{"formula": "MoWNi6Ga4 intermetallic", "sg": "I4/mmm", "xc": "r²SCAN", "V/N [Å³ per atom]": 12.2}
{"formula": "Y3Pd2Cd4 intermetallic", "sg": "C2/m", "xc": "r²SCAN", "V/N [Å³ per atom]": 22.9}
{"formula": "Au3AgSn3 intermetallic", "sg": "R-3", "xc": "GGA-PBEsol", "V/N [Å³ per atom]": 22.9}
{"formula": "Ba2Cu2HfS5 (barium copper hafnium sulfide)", "sg": "C2/m", "xc": "r2SCAN+rVV10", "V/N [Å³ per atom]": 21.8}
{"formula": "AlGaAsSb", "sg": "Pmm2", "xc": "r2SCAN+D3(BJ)-ATM", "V/N [Å³ per atom]": 25.5}
{"formula": "BeMgSi2As2P2", "sg": "C2", "xc": "HSE", "V/N [Å³ per atom]": 19.8}
{"formula": "ZnBeSi2P4", "sg": "Ama2", "xc": "GGA-PBEsol", "V/N [Å³ per atom]": 17.7}
{"formula": "Ga2Al3", "sg": "R-3m", "xc": "GGA-PBEsol", "V/N [Å³ per atom]": 16.6}
{"formula": "La6PS5", "sg": "C2/m", "xc": "PET-MAD-S 1.6 (machine-learned potential)", "V/N [Å³ per atom]": 25.8}
{"formula": "EuIr2Si2 (europium iridium silicide)", "sg": "I4/mmm", "xc": "SevenNet-l3i5 (machine-learned potential)", "V/N [Å³ per atom]": 17.5, "experiment": "volume = 16.78 Å³/atom (diffraction)"}
{"formula": "Pt2GeSi", "sg": "Pmma", "xc": "SevenNet-l3i5 (machine-learned potential)", "V/N [Å³ per atom]": 15.5}
{"formula": "SrLiSn intermetallic", "sg": "P-6m2", "xc": "PET-OMAD-S (machine-learned potential)", "V/N [Å³ per atom]": 27.3}
{"formula": "Bi2WO6", "sg": "Aea2", "xc": "PET-OMat-S (machine-learned potential)", "V/N [Å³ per atom]": 14.4, "experiment": "Bi2WO6 (Pca21): volume = 13.55 Å³/atom (diffraction)"}
{"formula": "In3Au4SbO8", "sg": "R-3m", "xc": "GGA-PBEsol", "V/N [Å³ per atom]": 15.2}
{"formula": "Fe4As4SbP3", "sg": "Cm", "xc": "GGA-PBEsol", "V/N [Å³ per atom]": 14.3}
{"formula": "Sn2FeCrCu4S8", "sg": "I-4m2", "xc": "GGA-PBEsol", "V/N [Å³ per atom]": 19.4}